{"formula": "ZrO2", "sg": "Pca21", "case": "+1.2% shear strain between [001] and [010]", "xc": "GGA-PBEsol", "remark": "without LO-TO splitting", "ω_max(Γ) [1/cm]": 711, "measured": "unstrained ZrO2 (monoclinic, P21/c): highest zone-centre phonon = 757 cm⁻¹ (highest Raman-active mode, Raman spectroscopy)"}
{"formula": "MgSc₃Ag₂", "sg": "P4/mmm", "xc": "GGA-PBEsol", "remark": "without LO-TO splitting", "ω_max(Γ) [1/cm]": 261}
{"formula": "CaSnTe2", "sg": "P4/mmm", "xc": "GGA-PBEsol", "min. optical phonon freq. at Γ (imag. as negative) [1/cm]": 25.41}
{"formula": "PdAl₂", "sg": "Fm3̄m", "case": "+1.2% equibiaxial strain in (001)", "xc": "LAK", "average volume per atom [Å³/atom]": 17.8}
{"formula": "Cd₃InAlS₆", "sg": "R3m", "case": "lattice parameters set to Zn₃InAlS₆ values", "xc": "HSE06+D3(BJ)", "calculated minimum direct band gap [eV]": 0.995}
{"formula": "LiScSn2O6", "sg": "R3", "case": "+2.4% uniaxial strain along [0001], other dimensions held", "xc": "N12", "total energy per atom referenced to zero strain [meV per atom]": 4.046, "uniaxial tensile stress (negative in compression) [GPa]": 5.300}
{"formula": "La₃Cd₂", "sg": "I4/mmm", "xc": "r²SCAN", "remark": "without LO-TO splitting", "ω_max(Γ) [1/cm]": 100}
{"formula": "CdY₂Ag", "sg": "P4/mmm", "case": "lattice parameters set to MgY₂Ag values", "xc": "LDA", "DOS within ~0.2 eV of E_F [states/eV per atom]": 0.970, "mean Fermi speed [10⁵ m/s]": 2.852}
{"formula": "NaBiHf₂O₆", "sg": "R3", "case": "uniaxial ε_[112̄0] = +3%, ε_⊥ = 0", "xc": "GGA-PBEsol", "remark": "without LO-TO splitting", "ω_max(Γ) [1/cm]": 766}
{"formula": "AuGaTe2", "sg": "P1", "case": "+0.5% biaxial strain in the (001) plane", "xc": "r2SCAN+D3(BJ)", "cell length a [Å]": 4.361, "b lattice parameter [Å]": 7.536, "c-axis length [Å]": 8.154, "density [g/cm³]": 7.311, "mean distance to the closest neighbouring atom [Å]": 2.576, "minimum first-shell distance around Au [Å]": 2.506}
{"formula": "ZnHg₅S₂Te₄", "sg": "P3m1", "xc": "r²SCAN", "average volume per atom [Å³/atom]": 31.0}
{"formula": "BiTaO4", "sg": "P-1", "xc": "vdW-DF3-opt1", "average volume per atom [Å³/atom]": 13.4, "measured": "BiTaO4 (Pnna): volume = 13.72 Å³/atom (diffraction)"}
{"formula": "AgZn₂Ga", "sg": "R3m", "case": "[11̄00]–[112̄0] shear strain: +2.25%", "xc": "r²SCAN", "DOS within ~0.2 eV of E_F [states/eV per atom]": 0.263, "mean Fermi speed [10⁵ m/s]": 10.36, "total energy per atom referenced to zero strain [meV per atom]": 0.483, "shear stress σ_s [GPa]": 0.368}
{"formula": "Cs₂AuCl", "sg": "Fm3̄m", "xc": "r²SCAN", "average volume per atom [Å³/atom]": 37.7}
{"formula": "PdSnTe₄", "sg": "C2/m", "xc": "r2SCAN+SOC", "DOS within ~0.2 eV of E_F [states/eV per atom]": 0.240}
{"formula": "Pd2GeSb", "sg": "Pmc21", "case": "on the lattice of Rh2GeSb", "xc": "TPSS", "DOS within ~0.2 eV of E_F [states/eV per atom]": 0.448}
{"formula": "SrLaAu₂P₂", "sg": "P3̄m1", "xc": "GGA-PBEsol", "remark": "without LO-TO splitting", "ω_max(Γ) [1/cm]": 261}
{"formula": "NiGe", "sg": "P213", "case": "on the lattice of NiSi", "xc": "r²SCAN", "remark": "without LO-TO splitting", "ω_max(Γ) [1/cm]": 320}
{"formula": "Ni₂B", "sg": "I4/mcm", "xc": "HSE", "min. optical phonon freq. at Γ (imag. as negative) [1/cm]": 136.4}
{"formula": "Ga2AlB3N2P4", "sg": "Cm", "xc": "EV93", "calculated minimum direct band gap [eV]": 0.475}
{"formula": "ZrV₅Ga₂N₂", "sg": "Amm2", "xc": "optPBE-vdW", "DOS within ~0.4 eV of E_F [states/eV per atom]": 0.847, "E_mix (ref. Zr₃GaN and V₃GaN, both Cmcm) [meV per atom]": 49.37}
{"formula": "Sb3Se2", "sg": "R-3m", "xc": "GAM", "min. optical phonon freq. at Γ (imag. as negative) [1/cm]": 12.02}
{"formula": "TaAl", "sg": "I4₁/amd", "xc": "optB86b-vdW", "calculated band gap [eV]": 0.00, "measured": "TaAl (phase not stated): band gap = 0 eV (metallic, no gap)"}
{"formula": "Ta2PdAu3", "sg": "P4mm", "xc": "MACE-MPA-0 (machine-learned potential)", "min. optical phonon freq. at Γ (imag. as negative) [1/cm]": 74.61}